According to SCAN, rock salt PbSe has a B_0 of 53 GPa. When PbSe (Fm-3m) is measured, the bulk modulus is 47.7 GPa (cubic, from elastic constants).

At the PBE+D3 level, inyoite (CaB3O3(OH)5·4H2O) shows a B_0 of 33 GPa.

According to r2SCANh, chalcopyrite AgGaSe2 [I-42d] has a B_0 of 58 GPa. Experiment gives it a bulk modulus of 54.8 GPa (chalcopyrite).

According to HSE06, pyrochlore-type La2Zr2O7 has a B_0 of 172 GPa. In the lab, it shows a bulk modulus of 168 GPa (powder, synchrotron XRD in a diamond anvil cell).